We ran r2SCAN on Mg2Ni (I4/mcm) and found that its formation energy is -0.12 eV/atom. Experimentally, Mg2Ni (P6222) has a formation enthalpy of -39.57 kJ/mol, or -0.1367 eV/atom (calorimetry).